* orthorhombic TiTa (Cmmm), (010) surface plane, 9.2 Å slab: RPBE density of states within about 0.2 eV of the Fermi energy 1.777 states/eV per atom
* monoclinic NbSnS$_4$ (P2/m): LDA density of states within about 0.2 eV of the Fermi energy 0.439 states/eV per atom
* orthorhombic CuSe$_2$, (010) surface plane, 18.7 Å slab: r²SCAN+rVV10 density of states within about 0.2 eV of the Fermi energy 0.514 states/eV per atom
* CrFeTe2 (P-3m1): PBEsol density of states within about 0.2 eV of the Fermi energy 0.477 states/eV per atom, mean Fermi velocity ⟨v$_F$⟩ 3.809 10⁵ m/s, DOS spin polarization near E$_F$ 69.58 %, maximum local spin moment 2.812 Bohr magnetons
* orthorhombic WMo (Cmmm), (010) surface plane, 6.7 Å slab: PBE (remark: doubtful) density of states within about 0.2 eV of the Fermi energy 0.886 states/eV per atom
* CoSnCl6 (R3): LDA density of states within about 0.2 eV of the Fermi energy 0.803 states/eV per atom, DOS spin polarization near E$_F$ -99.80 %, maximum local spin moment 2.438 Bohr magnetons
* Co, (110) film, about 8 Å thick, with Ir for the outermost Co: r²SCAN density of states within about 0.2 eV of the Fermi energy 1.055 states/eV per atom, DOS spin polarization near E$_F$ -42.55 %, maximum local spin moment 2.006 Bohr magnetons
* L10 NiFe (P4/mmm): LDA density of states within about 0.2 eV of the Fermi energy 0.608 states/eV per atom, mean Fermi velocity ⟨v$_F$⟩ 4.830 10⁵ m/s, DOS spin polarization near E$_F$ -46.29 %, maximum local spin moment 2.709 Bohr magnetons; vs observed: NiFe (alloy, Fm-3m): ordered moment = 2.6 μB (for Fe, neutron diffuse scattering)
* 1T-TaS$_2$, atomically thin sheet, thickness of 4 layers: LDA density of states within about 0.2 eV of the Fermi energy 0.473 states/eV per atom
* tetragonal NbW$_2$ (I4/mmm): PBE density of states within about 0.2 eV of the Fermi energy 0.395 states/eV per atom, mean Fermi velocity ⟨v$_F$⟩ 7.975 10⁵ m/s
* Ni2In3 (P-3m1), (10-10) surface, 11.3 Å film: r²SCAN density of states within about 0.2 eV of the Fermi energy 0.467 states/eV per atom
* trigonal NiCoS$_2$ (P$\bar{3}$m1): PBE density of states within about 0.2 eV of the Fermi energy 0.852 states/eV per atom, mean Fermi velocity ⟨v$_F$⟩ 3.087 10⁵ m/s
* WSi$_2$, slab cut parallel to the (110) plane, with a thickness of about 11 Å: PBE density of states within about 0.2 eV of the Fermi energy 0.467 states/eV per atom
* PTaC2 (P3m1): LDA density of states within about 0.2 eV of the Fermi energy 0.262 states/eV per atom
* orthorhombic CrB (Cmcm), (001) surface plane, 11.6 Å slab: r²SCAN density of states within about 0.2 eV of the Fermi energy 0.593 states/eV per atom, DOS spin polarization near E$_F$ 6.15 %, maximum local spin moment 1.930 Bohr magnetons
* Ag, slab cut parallel to the (111) plane, approx. thickness 12 Å, Cu instead of the outermost Ag: revPBE density of states within about 0.2 eV of the Fermi energy 0.308 states/eV per atom
* Mg3Cd, (111) film, about 8 Å thick: PBE+D3 (remark: doubtful) density of states within about 0.2 eV of the Fermi energy 0.534 states/eV per atom
* NbH, slab cut parallel to the (001) plane, approx. thickness 8 Å, F instead of the outermost H: PBEsol density of states within about 0.2 eV of the Fermi energy 1.087 states/eV per atom
* bcc Fe, (001) surface plane, 4.2 Å slab: PBEsol density of states within about 0.2 eV of the Fermi energy 1.224 states/eV per atom, DOS spin polarization near E$_F$ -62.40 %, maximum local spin moment 2.880 Bohr magnetons
* RuCu2 (I4/mmm), (001) surface, 5.8 Å film: PBE density of states within about 0.2 eV of the Fermi energy 0.895 states/eV per atom
* hexagonal CoAg (P$\bar{6}$m2), (11$\bar{2}$0) surface plane, 4.1 Å slab: PBE density of states within about 0.2 eV of the Fermi energy 0.983 states/eV per atom, DOS spin polarization near E$_F$ -62.40 %, maximum local spin moment 1.926 Bohr magnetons
* cubic NbNi$_2$Al (Fm$\bar{3}$m), (110) surface plane, 8.4 Å slab: PBEsol density of states within about 0.2 eV of the Fermi energy 0.799 states/eV per atom
* Si3CSn2 (Imm2), (010) surface, 17.7 Å film: rSCAN density of states within about 0.2 eV of the Fermi energy 0.191 states/eV per atom
* CrB-type VB (Cmcm), (001) surface plane, 10.4 Å slab: PBE density of states within about 0.2 eV of the Fermi energy 0.479 states/eV per atom